compound & symmetry & case & measured & method & remark & result \\
\hline
trigonal BaPbSO6 & P312 & on the lattice of RaPbSO6 & - & r2SCAN+rVV10 & - & calculated bandgap 1.85 eV \\
TiTa2W & P4/mmm & on the lattice of TiTa2Cr & - & SevenNet-l3i5 (machine-learned potential) & without LO-TO splitting & highest optical phonon frequency at Γ 276 1/cm \\
rhombohedral Al4C3 & - & +1.5% biaxial strain in the (11-20) plane, other dimensions held & - & DFT-PBEsol & - & calculated min. direct gap 1.893 eV \\
MgZnGe2As4 & I-4 & - & - & PBEsol+D3(BJ) & - & mean atomic volume 23.2 Å³ per atom \\
Zr2MoSe3Te3 & P3m1 & - & - & PBEsol+DMFT & - & long-time d-shell moment in the paramagnet (maximum over sites) 0.426 μ_B; largest equal-time local magnetic moment of any d shell 1.961 μ_B; QP mass enhancement 1.190 \\
W2InGaO8 & Imm2 & at 6 GPa & - & MACE-MPA-0 (machine-learned potential) & - & mean atomic volume 11.6 Å³ per atom \\
orthorhombic Rb2Li2MgZnSe4 & C222 & - & - & AM05 & doubtful: it includes the strain energy of another functional's geometry & formation enthalpy -1.14 eV atom⁻¹ \\
trigonal GeSiC & P3m1 & -3% uniaxial strain along [0001] & - & DFT-HSE06 & - & calculated bandgap 0.00 eV \\
monoclinic Cs2KInI4 & P2/m & - & - & DFT-r2SCAN & - & formation enthalpy -1.55 eV atom⁻¹ \\
monoclinic HfTaTi2N2 & Pm & - & - & DFT-r2SCAN & - & N(E) within ~0.2 eV of E_F 0.432 states/eV per atom; unscreened plasma energy averaged over polarisation directions 3.251 eV; direction-averaged ρλ 17.54 10⁻¹⁶ Ω m² \\
NiCu2Sn4 & C2/m & -1% uniaxial strain along [001] & - & DFT (LDA) & - & N(E) within ~0.2 eV of E_F 0.330 states/eV per atom; E_strained − E_unstrained 0.560 meV/atom; uniaxial tensile stress (negative in compression) -1.128 GPa \\
cubic Be5Pt & F-43m & -3.6% biaxial strain in the (001) plane & - & DFT-r2SCAN & - & mass per unit volume 8.015 g/cm^3; mean nearest-neighbour distance 2.144 Å; shortest Be nearest-neighbour distance 2.018 Å; longest Be bond length in the first coordination shell 2.529 Å; strain perpendicular to the (001) plane 0.990 % \\
trigonal B4N3As & P3m1 & +2.4% biaxial strain in the (0001) plane, other dimensions held & - & DFT-PBEsol & - & N(E) within ~0.2 eV of E_F 0.174 states/eV per atom; E_strained − E_unstrained 9.578 meV/atom; average in-plane normal stress (+ tensile, − compressive) 9.751 GPa \\
cubic Nb3Sn & - & +1.6% uniaxial strain along [001] & unstrained Nb3Sn (Pm-3n): volume = 18.64 Å³/atom (diffraction) & DFT-PBEsol & - & mean atomic volume 18.2 Å³ per atom \\
orthorhombic F & Fmmm & at 3 GPa & - & SevenNet-l3i5+D3(BJ) (machine-learned potential) & - & mean atomic volume 9.7 Å³ per atom \\
cubic Sr2AlVO6 & Fm-3m & - & - & N12 & - & formation enthalpy -2.78 eV atom⁻¹ \\